[AM05] SnSi2O6 (C2): E_f = -2.1 eV atom⁻¹
[GGA-PBE] IrSrO3 (Cmcm): E_f = -1.6 eV atom⁻¹
[DFT-LDA] 1T-platinum ditelluride (remark: doubtful: it includes the strain energy of another functional's geometry): E_f = -0.4 eV atom⁻¹; vs expt.: formation enthalpy -14 kcal/mol, or -0.202 eV/atom (298 K)
[PBE+D3(BJ)] gallium monosulfide (R-3m): E_f = -0.7 eV atom⁻¹; vs expt.: GaS (P63/mmc): formation enthalpy -46.4 kcal/mol (298 K, combustion calorimetry)
[PBE+D3(BJ)] Sn2Ti2S7Se (Cm): E_f = -0.9 eV atom⁻¹
[PET-OMat-S (machine-learned potential)] Sn3Ge3Si2 (Fmm2): E_f = 0.1 eV atom⁻¹
[SevenNet-0 (machine-learned potential)] CdAgLi2 (F-43m): E_f = -0.3 eV atom⁻¹
[DFT-LDA] GaAl3TeSeS2 (P1): E_f = -0.6 eV atom⁻¹
[MACE-MPA-0+D3(BJ) (machine-learned potential)] YScGeSiO7 (P1): E_f = -3.1 eV atom⁻¹
[DFT-LDA] Pb2SSe (P4/mmm) (remark: doubtful: it includes the strain energy of another functional's geometry): E_f = -0.5 eV atom⁻¹
[GGA-PBEsol] rocksalt lanthanum monoantimonide (Fm-3m): E_f = -1.3 eV atom⁻¹; vs expt.: formation enthalpy -261.1 kJ/mol (300 K, direct-reaction isoperibol calorimetry)
[GGA-PBEsol] Mg2LaTaO6 (R-3): E_f = -3.0 eV atom⁻¹
[WC] AlGa2NP2 (P3m1) (remark: doubtful: it includes the strain energy of another functional's geometry): E_f = -0.3 eV atom⁻¹
[rev-vdW-DF2] kesterite-type copper zinc tin sulfide: E_f = -0.5 eV atom⁻¹; vs expt.: formation enthalpy -468 kJ/mol (at 298 K, by reaction calorimetry from simple sulphides)
[GGA-PBE] Ni4Pt4Ge3Si5 (Pm) (remark: doubtful: it includes the strain energy of another functional's geometry): E_f = -0.5 eV atom⁻¹
[PBE+D3(BJ)] ScSbSe2Te (R3m): E_f = -0.9 eV atom⁻¹
[PET-OMAD-S (machine-learned potential)] Cd4TeSe2S (P-42m): E_f = -0.5 eV atom⁻¹
[r²SCAN] Sn3SiC4 (P-43m): E_f = 0.5 eV atom⁻¹
[AM05] SnV3O8 (Immm): E_f = -2.2 eV atom⁻¹
[PBE+D3(BJ)] rhombohedral tungsten disulphide, 2D form, 1 layer: E_f = -0.9 eV atom⁻¹
[GGA-PBEsol] Hf3SnO8 (P2): E_f = -3.2 eV atom⁻¹
[AM05] SnPb4Se5 (R-3m) (remark: doubtful: it includes the strain energy of another functional's geometry): E_f = -0.5 eV atom⁻¹
[RPBE] Sn2CuAu (P-3m1) (remark: doubtful: it includes the strain energy of another functional's geometry): E_f = 0.0 eV atom⁻¹
[rSCAN] Al2KRbF8 (Cmmm) (remark: doubtful: it includes the strain energy of another functional's geometry): E_f = -3.6 eV atom⁻¹
[DFT-LDA] Ga2Al2SbAs3 (Cmm2): E_f = -0.3 eV atom⁻¹
[GGA-PBEsol] NbTaB2 (Amm2): E_f = -0.9 eV atom⁻¹
[GGA-PBEsol] Ga2In2As3P (Fmm2): E_f = -0.2 eV atom⁻¹
[PET-OMat-S+D3(BJ) (machine-learned potential)] Sn5C4Ge (I-4): E_f = 0.7 eV atom⁻¹
[SevenNet-l3i5 (machine-learned potential)] 1T-platinum(IV) selenide (remark: doubtful: it includes the strain energy of another functional's geometry): E_f = -0.4 eV atom⁻¹
[GGA-PBEsol] Sc3InGa2N6 (C2/m): E_f = -1.0 eV atom⁻¹
[GGA-PBEsol] ZnMgSiO4 (Imma): E_f = -2.5 eV atom⁻¹
[MS2] InSbSe3 (R3m) (remark: doubtful: it includes the strain energy of another functional's geometry): E_f = -0.4 eV atom⁻¹